1. CoCu2Al4 (space group R-3m, #166), O_i⁰ center, 28-atom cell, from the pure elements: r²SCAN+rVV10 (remark: doubtful: it includes the strain energy of another functional's geometry) E_f -3.08 eV
2. Na2PdS2 (space group Cmc21, #36), Se_S center (5-fold site), 1 in 20: PBEsol substitution energy E_sub 0.23 eV
3. GaAl2N3 (space group C2/m, #12), Vac_N⁰ center (site 1 of 4), 48-atom cell, from the pure elements: r²SCAN+D4 (remark: doubtful: it includes the strain energy of another functional's geometry) E_f 5.49 eV
4. ZnBi2O4 (space group C2/m, #12), (010) surface, 5.1 Å film: r2SCAN electron affinity 3.07 eV
5. IrNi2CuAl4 (space group Pmm2), Au substituting for Ni (site 2 of 4), 12.5% Au: PBEsol density of states within about 0.4 eV of the Fermi energy 0.318 states/eV per atom
6. WPt3 (space group I4/mmm, #139): PBEsol atomic volume 15.0 Å^3/atom
7. Zr3TaS8 (space group R-3m): optB88-vdW density of states within about 0.4 eV of the Fermi energy 0.316 states/eV per atom
8. Zn3S2Se (space group Cmc21, #36), (110) surface, 11.3 Å film: HSE06 avg. NN distance rNN 2.316 angstrom, film thickness measured between the outermost atomic centers 11.15 angstrom, shortest interatomic distance 2.224 angstrom
9. rhombohedral Ba2BiTaO6, Ga_Bi center, 1 in 4: r²SCAN+rVV10 calculated maximum gap around the Fermi energy 2.498 eV, calculated energy separation between the highest filled and lowest empty states 2.498 eV; vs measured: Ba2BiTaO6 (R-3): band gap = 3.2 eV (film, 40 nm, optical absorption)
10. Sc5In2GaN8 (space group Cm, #8), P_N center (site 7 of 8), 1 in 32: PBEsol calculated maximum gap around the Fermi energy 1.010 eV, calculated energy separation between the highest filled and lowest empty states 1.010 eV
11. chalcopyrite CdSnAs2 (space group I-42d, #122), Ga_Cd center, 1 in 8: r2SCAN average bond length at the dopant site (4 nearest neighbors) 2.515 angstrom
12. PtAu4Cu5 (space group P4/mmm, #123), (110) surface, 7.9 Å film: r2SCAN E_vac − EF 4.98 eV
13. Ti4Mo3Al9 (space group P4/mmm), neutral Mo vacancy (site 2 of 2), 32-atom cell, from the pure elements: PBEsol E_f 1.37 eV
14. FeCo2 (space group C2/m, #12), (110) surface, 10.2 Å film: HSE06 net magnetization 2.35 Bohr magnetons per atom
15. Ti5Ge (space group Cmmm, #65), (100) surface, 5.8 Å film: HISS E_vac − EF 3.87 eV
16. Nb2O5 (space group C2/m, #12): SCAN0 calculated maximum gap around the Fermi energy 5.078 eV, calculated energy separation between the highest filled and lowest empty states 5.078 eV; vs measured: Nb2O5 (phase not stated): band gap = 3.48 eV
17. Cd2HgS2Se (space group Cmc21, #36): r2SCAN atomic volume 26.7 Å^3/atom
18. SrCaPtAu (space group F-43m), (110) surface, 7.6 Å film: LDA (remark: doubtful: it includes the strain energy of another functional's geometry) surface energy per unit area 0.79 J/m²
19. AgTeO3 (space group P21/m, #11), As_Te center (6-fold site), 1 in 8: PBEsol substitution energy E_sub -0.25 eV
20. Cs2K2ZnSb2 (space group R-3m, #166), As_Sb center, 1 in 8: r2SCAN substitution energy E_sub 0.03 eV
21. Pd12InSb3 (space group P4/mmm, #123), Pd_Sb⁰ center (site 2 of 2), 32-atom cell, from the pure elements: r2SCAN E_f 0.69 eV
22. FeIr4ZnGa2 (space group P4/mmm, #123): r2SCAN max. atomic spin moment ms 3.441 μ_B
23. CsRb2Au3As2 (space group R-3m): PBEsol bulk elastic modulus 23 GPa
24. Mg3Cd2HgS6 (space group P3m1), Li substituting for Hg, 1 in 4: r²SCAN+D4 substitution energy E_sub -1.03 eV
25. Sn2AsTe (space group P-3m1, #164), Vac_Sn⁰ center (next to 6 Te), 36-atom cell: HSE06 density of states within about 0.4 eV of the Fermi energy 0.389 states/eV per atom
26. Ti3MoRu2 (space group P4/mmm, #123): HISS density of states within about 0.4 eV of the Fermi energy 0.534 states/eV per atom
27. Mn3Sn2, thin (10-11)-oriented layer, about 9 Å thick, with Ga for the outermost Sn: PBEsol (remark: doubtful) avg. NN distance rNN 2.434 angstrom, thickness between the outermost atoms 7.532 angstrom, dNN between a substituted site and the rest of the film 2.507 angstrom
28. MgV2HfO6 (space group R3, #146), Sb_Hf center, 1 in 4: r²SCAN+D3(BJ) (remark: doubtful: it includes the strain energy of another functional's geometry) substitution energy E_sub 7.10 eV
29. Pt2In3, thin (0001)-oriented layer, about 11 Å thick, with Sn for the outermost In: OFR2 E_vac − EF 4.29 eV
30. Ir3Zn2 (space group R-3m, #166), (10-11) surface, 9.4 Å film: PBEsol density of states within about 0.2 eV of the Fermi energy 0.909 states/eV per atom
31. Zr4GaGeC2 (space group P-6m2, #187), Vac_Ge⁰ center, 32-atom cell: PBEsol density of states within about 0.4 eV of the Fermi energy 0.416 states/eV per atom
32. TiTaCN (space group R3m), (11-20) surface, 9.2 Å film: r2SCAN E_vac − EF 3.54 eV